Crystal & Symmetry & Case & experimental value & Method & Remark & Result \\
\hline
ZrCuGe2 & P4/nmm & - & - & DFT-r2SCAN & - & unit-cell edge length a 3.785 angstrom; lattice parameter c 9.212 angstrom \\
BaRhB & P4/nmm & - & - & DFT-r2SCAN & - & unit-cell edge length a 3.915 angstrom; lattice parameter c 9.819 angstrom \\
Hf$_6$TiN$_7$ & R$\bar{3}$m & - & - & DFT-r2SCAN & - & unit-cell edge length a 3.178 angstrom; lattice parameter c 54.32 angstrom \\
rhombohedral BiAlO$_3$ & - & Ti$_{\mathrm{Bi}}$, 1/8 substitution & - & DFT-r2SCAN & - & unit-cell edge length a 5.341 angstrom; lattice parameter c 13.29 angstrom; average distance from the dopant site to its 6 nearest neighbors 2.179 angstrom; lattice volume change on a per-atom basis -1.685 % \\
GaAl$_6$P$_6$As & R3m & - & - & DFT-r2SCAN & - & unit-cell edge length a 3.892 angstrom; lattice parameter c 66.72 angstrom \\
Sr$_2$Pt$_4$Ga$_3$Sn & P$\bar{4}$m2 & Cd$_{\mathrm{Sn}}$, 1/4 substitution & - & DFT-r2SCAN & - & unit-cell edge length a 4.460 angstrom; lattice parameter c 10.35 angstrom; average distance from the dopant site to its 4 nearest neighbors 2.712 angstrom; lattice volume change on a per-atom basis -0.092 % \\
K$_2$LiGaF$_6$ & Fm$\bar{3}$m & Ge$_{\mathrm{Ga}}$, 1/4 substitution & - & DFT-r2SCAN & - & unit-cell edge length a 7.966 angstrom; average distance from the dopant site to its 6 nearest neighbors 1.986 angstrom; lattice volume change on a per-atom basis 1.567 % \\
LaNiAu$_2$ & Cmcm & - & - & DFT-r2SCAN & - & unit-cell edge length a 4.221 angstrom; cell length b 9.907 angstrom; lattice parameter c 7.542 angstrom; density ρ 12.46 g/cm³; mean nearest-neighbor separation 2.701 angstrom; min. internuclear distance 2.658 angstrom \\
MgNi$_4$O$_8$ & R$\bar{3}$m & P$_{\mathrm{O}}$ (3-fold site), 1/16 substitution & - & DFT-r2SCAN & not the ground state & unit-cell edge length a 5.722 angstrom; lattice parameter c 14.41 angstrom; average distance from the dopant site to its 3 nearest neighbors 2.214 angstrom; lattice volume change on a per-atom basis 1.459 % \\
SiSn & Fmmm & - & - & DFT-r2SCAN & - & unit-cell edge length a 4.170 angstrom; cell length b 9.961 angstrom; lattice parameter c 10.98 angstrom \\
Cd4Zn2S3Te3 & P1 & Au substituting for Cd (site 3 of 4), 1 in 8 & - & DFT-PBEsol & - & unit-cell edge length a 4.154 angstrom; cell length b 7.474 angstrom; lattice parameter c 11.16 angstrom; average distance from the dopant site to its 4 nearest neighbors 2.531 angstrom; lattice volume change on a per-atom basis -1.649 % \\
HfTaSe & P4/nmm & W substituting for Ta, 1 in 8 & - & r2SCAN+D3(BJ) & - & unit-cell edge length a 3.465 angstrom; lattice parameter c 9.842 angstrom; average distance from the dopant site to its 14 nearest neighbors 3.078 angstrom; lattice volume change on a per-atom basis -0.158 % \\
Ag2ZnSiTe4 & I-4 & Sb substituting for Si, 20% Sb & - & DFT-r2SCAN & - & unit-cell edge length a 6.352 angstrom; lattice parameter c 12.09 angstrom; average distance from the dopant site to its 4 nearest neighbors 2.875 angstrom; lattice volume change on a per-atom basis 1.995 % \\
Zr$_4$InBi & Cmmm & - & - & DFT-r2SCAN & - & unit-cell edge length a 5.306 angstrom; cell length b 9.854 angstrom; lattice parameter c 5.291 angstrom; density ρ 8.268 g/cm³; mean nearest-neighbor separation 3.098 angstrom; average bond length from Zr to its 14 closest atoms 3.323 angstrom \\
SrRh$_2$As$_2$ & I4/mmm & - & a = 4.112, c = 11.431 Å (single crystal, single-crystal X-ray diffraction) & DFT-r2SCAN & - & unit-cell edge length a 4.050 angstrom; lattice parameter c 12.14 angstrom; density ρ 7.394 g/cm³; mean nearest-neighbor separation 2.620 angstrom; min. internuclear distance 2.447 angstrom \\
RuCo$_2$Ni$_3$Al$_6$ & P2/m & - & - & DFT-PBEsol & - & unit-cell edge length a 6.316 angstrom; cell length b 2.938 angstrom; lattice parameter c 8.035 angstrom; conventional unit cell angle β 107.4 ° \\